Calculated properties

Zr2HfS6 (P-3m1, #164), neutral interstitial O (O_i), 36-atom supercell
functional: r2SCAN+rVV10
calculated width of the largest electronic gap close to E_F: 0.926 eV
calculated ε(lowest unoccupied) − ε(highest occupied): 0.926 eV

ordered Sc0.5Ga0.5N (R-3m, #166), neutral vacant Ga site (Va_Ga), biaxial ε_∥ = +1% in (0001) ({111} in cubic indices), 28 atoms/cell, μ_i from the pure elements
functional: LDA
remark: doubtful: it includes the strain energy of another functional's geometry
formation energy E_f: 5.81 eV

Sr2N (R-3m), (11-20) surface, 9.5 Å film
functional: LDA
WF: 1.04 eV

ordered CaHf0.25Zr0.75S3 (Pm, #6)
functional: r2SCAN
directional harmonic mean hole mass ⟨1/m_h*⟩⁻¹: 0.677 m0

TiNbRu2 (P4/mmm)
functional: MACE-MPA-0 (machine-learned potential)
mean atomic volume: 15.3 Å³ per atom

monoclinic zirconia (P21/c, #14)
functional: PBEsol
mean atomic volume: 11.6 Å³ per atom
experimental value: volume = 11.74 Å³/atom (diffraction)

In3Ni2 (10-10) (P-3m1, #164), thickness t = 3.8 Å
functional: LDA
WF: 4.22 eV

Al (aluminum) (Fm-3m, #225), (1 1 1) surface plane, thickness t = 14.0 Å
functional: LDA
WF: 4.16 eV
experimental value: work function = 4.3 eV (single crystal, (111) face)

Si2CGe (Pmm2, #25), Sb replacing Si (Sb_Si) (next to 2 Ge and 2 Si), 1 out of 16
functional: MACE-MPA-0 (machine-learned potential)
remark: doubtful: it relaxed to a cell whose proportions differ from the given one's by over 8%
ΔE_sub: 0.79 eV

Fe2WB3 (Amm2, #38), neutral vacant W site (Va_W), 36-atom supercell
functional: r2SCAN
electronic DOS in a window of about ±0.4 eV centered on the Fermi energy: 0.428 states/eV per atom
spin polarisation of the electronic states near the Fermi level: -24.52 %
total spin magnetic moment of the cell: 24.98 μB
maximum spin magnetic moment on a single atom: 2.207 μB

PdCo3 (1 1 0) (Pmmm, #47), thickness t = 6.2 Å
functional: PBEsol
WF: 5.14 eV

MnB, (001) film, about 8 Å thick
functional: LDA
calculated band gap: 0.00 eV

cubic germanium telluride (1 0 0) (Fm-3m, #225), thickness t = 17.9 Å
functional: WC
remark: doubtful: it includes the strain energy of another functional's geometry
surface energy σ: 0.20 J/m^2

tetragonal zinc fluoride, neutral interstitial O (O_i), 24-atom supercell
functional: PBEsol
largest atomic shift in the host crystal: 1.434 Å

Sb2Se2Te, neutral Sb vacancy (next to 3 Se and 3 Te) in a sheet, under +1.5% of biaxial strain in its plane, 35-atom cell, from the pure elements
functional: PBE
formation energy E_f: 2.10 eV

ordered Sn0.25Si0.25Ge0.5 (R3m, #160), neutral Ge antisite on the Si site (Ge_Si), 28-atom supercell
functional: PBE
mean outward relaxation of the nearest neighbours around the defect: 0.051 Å
largest atomic shift in the host crystal: 0.052 Å

cubic rubidium borohydride (0 0 1) (F-43m, #216), thickness t = 7.0 Å
functional: HSE06
IP: 7.53 eV

half-Heusler yttrium platinum antimonide, neutral Sb antisite on the Y site (Sb_Y), 24-atom supercell, referenced to the pure elements
functional: r2SCAN+SOC
formation energy E_f: 3.90 eV

Fe2CoNi (Cm), (010) surface, 6.3 Å film
functional: r2SCAN+rVV10
WF: 4.25 eV

Pt3HfSe4Te4 (P3m1, #156), isolated sheet, layer number N = 1
functional: rev-vdW-DF2
remark: doubtful
electron affinity χ: 5.17 eV

ZnBe3O4 (I-42m, #121), ε_biaxial = +0.5%, strain plane (001)
functional: HSEsol
calculated width of the largest electronic gap close to E_F: 6.232 eV
calculated ε(lowest unoccupied) − ε(highest occupied): 6.232 eV

Al2GaF9 (Cmmm, #65), O replacing F (O_F) (site 4 of 4), 1 out of 18
functional: SevenNet-l3i5+D3(BJ) (machine-learned potential)
ΔE_sub: 3.75 eV

Ce2NAs (R-3m)
functional: r2SCAN
E_f: -1.50 eV per atom

Zn2Na2O3 (P43212, #96)
functional: PBEsol+D3(BJ)
remark: doubtful: it includes the strain energy of another functional's geometry
E_f: -1.63 eV per atom